Task: estimate the PET-OMAD-S (machine-learned potential) result for Hf2TiN3 [P-3m1].
Answer: mean atomic volume 11 Å³ per atom

Task: estimate the DFT (PBEsol) result for pseudobrookite-type Ti3O5.
Answer: a 3.761 angstrom, length of lattice vector b 9.756 angstrom, unit cell dimension c 9.917 angstrom, density 4.081 g/cc, nearest-neighbor distance averaged over all atoms 1.924 angstrom and shortest interatomic distance 1.897 angstrom
When it is measured, a = 3.747, b = 9.465, c = 9.715 Å (diffraction, on the paper's own axes). When Ti3O5 (β) is measured, the density is 4.29 g/cm³.

Q: What does DFT (PBE) give for the alpha-KHF2(100) surface (5.5 Å thick layer)?
A: The computed direct band gap is 7.468 eV.

Task: estimate the PBE0@PBE result for a 2D form of SnO [Pmn21] (1 ML).
Answer: EA 2.3 eV
As measured, SnO (P4/nmm) has an electron affinity of 3.8 eV (printed film about 4 nm thick, UPS).

Q: What does DFT (r2SCAN) give for the C3Si5(11-20) surface [R3m] (6.4 Å thick layer)?
A: The WF is 4.9 eV.

Task: estimate the SCAN result for an Au dopant on a Hg site in ordered Cd0.5Hg0.5Te [P3m1] (substitution level 1/9) (remark: doubtful: it includes the strain energy of another functional's geometry).
Answer: energy of substitution 0.5 eV

Q: What does HSE06@PBE give for the wurtzite AlSb(11-20) surface (8.8 Å thick layer)?
A: The ionization energy is 5.3 eV.
Experimentally, AlSb (phase not stated) has an ionisation energy of 5.22 eV (photothreshold).

Task: estimate the DFT (PBEsol) result for In2AlPAs2 [P3m1].
Answer: computed width of the largest electronic gap close to E_F 0.296 eV and computed E_LUMO − E_HOMO 0.296 eV

Task: estimate the DFT (PBE) result for a neutral Se-on-S antisite (6-fold site) in a sheet of Sc4S3Se3 (20-atom cell).
Answer: EA 4.9 eV

Q: What does DFT (PBE) give for a Sb dopant on a Zr site (site 1 of 2) in Zr3GeO8 [Cmmm] (substitution level 1/12)?
A: The computed width of the largest electronic gap close to E_F is 1.771 eV and the computed E_LUMO − E_HOMO is 0.000 eV.

Q: What does DFT (PBEsol) give for P substituting for S (next to 2 Nb and 1 Ti) in TiNbS4 [Cmmm] (1 in 16)?
A: The DOS near E_F (about ±0.4 eV) is 0.413 states/eV per atom.

Task: estimate the DFT (PBE) result for the (100) surface of Nb2VN3 [Pmn21] (7.3 Å film).
Answer: specific surface energy 2.8 J/m^2

Q: What does DFT (PBEsol) give for a thin film exposing the (11-20) face of CrB2 (thickness ~7 Å, Mo replacing the outermost Cr atoms)?
A: The DOS near E_F (about ±0.2 eV) is 0.672 states/eV per atom, the spin polarization ratio near the Fermi energy is 7.04 % and the maximum local spin moment is 0.424 μB.

Task: estimate the SevenNet-l3i5 (machine-learned potential) result for NaLiSe [F-43m].
Answer: mean atomic volume 23 Å³ per atom

Task: estimate the HSEsol result for the ordered In0.5Ga0.5As(100) surface [Pmn21] (4.2 Å thick layer).
Answer: computed direct band gap 2.212 eV
In experiments on bulk In0.5Ga0.5As (alloy, F-43m), the band gap is 0.81 eV.

Task: estimate the DFT (PBE) result for FePt2Ni [P4/mmm].
Answer: total magnetic moment per atom 1.1 Bohr magnetons per atom